Simulation summary

HSE06 predicts that a neutral Ti self-interstitial in Ti2ZrGeO8 [Cm, No. 8] (simulation box of 36 atoms) has a calculated maximum gap around the Fermi energy of 2.092 eV and a calculated HOMO-LUMO energy gap ΔE_HL of 1.030 eV.

HSE06+D3(BJ) predicts that a neutral Se vacancy (next to 1 Ti and 2 Zr) in Sn2TiZr2Se10 [C2/m, No. 12] (simulation box of 30 atoms) has a calculated maximum gap around the Fermi energy of 0.871 eV and a calculated HOMO-LUMO energy gap ΔE_HL of 0.000 eV.

HSE06 predicts that a neutral Se vacancy (next to 1 In and 3 Mg) in InCuMg2Se4 [Cm, No. 8] (simulation box of 32 atoms) (remark: doubtful) has a calculated maximum gap around the Fermi energy of 0.840 eV.

SOGGA predicts that Ba2SrPbSe4 [P2/m] has a calculated maximum gap around the Fermi energy of 2.067 eV and a calculated HOMO-LUMO energy gap ΔE_HL of 2.067 eV.

PBEsol predicts that a neutral Br vacancy (next to 1 Ca and 2 Pb) in a sheet of Ca2PbBr6 (27-atom cell) has a calculated maximum gap around the Fermi energy of 2.092 eV and a calculated HOMO-LUMO energy gap ΔE_HL of 0.408 eV.

HSE06 gives a Ga-on-Zn substitution (site 1 of 3) in ordered Mg0.25Zn0.75S [Cm, No. 8] (site fraction 1/12) a calculated maximum gap around the Fermi energy of 2.300 eV and a calculated HOMO-LUMO energy gap ΔE_HL of 0.000 eV. In experiments on Mg0.25Zn0.75S (alloy, P63mc), the band gap is 3.95 eV (film, 300 K, optical transmission).

HSE06 predicts that a neutral Cd vacancy (site 4 of 4) in Cd4HgZnS6 [P3m1] (36-atom cell) has a calculated maximum gap around the Fermi energy of 1.546 eV and a calculated HOMO-LUMO energy gap ΔE_HL of 0.000 eV.

DD-PBE0 gives ZnY6GeN8 [P-42m, No. 111] a calculated maximum gap around the Fermi energy of 1.498 eV and a calculated HOMO-LUMO energy gap ΔE_HL of 1.498 eV.

r2SCAN+rVV10 predicts that an In-on-Ti substitution (5-fold site) in Ti2HfGeO8 [Cm, No. 8] (site fraction 1/6) (remark: doubtful) has a calculated maximum gap around the Fermi energy of 1.978 eV.

r²SCAN gives neutral antisite Co on the Sb sublattice (9-fold site) in Co5Nb4Sb5 [I-4, No. 82] (simulation box of 28 atoms) a calculated maximum gap around the Fermi energy of 0.293 eV and a calculated HOMO-LUMO energy gap ΔE_HL of 0.179 eV.

HISS gives a neutral Nb vacancy in NbTaO5 [Cc, No. 9] (simulation box of 28 atoms) a calculated maximum gap around the Fermi energy of 4.304 eV, a calculated HOMO-LUMO energy gap ΔE_HL of 4.304 eV, a cell spin magnetic moment of 3 μ_B and a max. atomic spin moment m_s of 0.842 μ_B.

HSE06 predicts that ZrAgPO5 [C2/c, No. 15] has a calculated maximum gap around the Fermi energy of 4.734 eV and a calculated HOMO-LUMO energy gap ΔE_HL of 4.734 eV.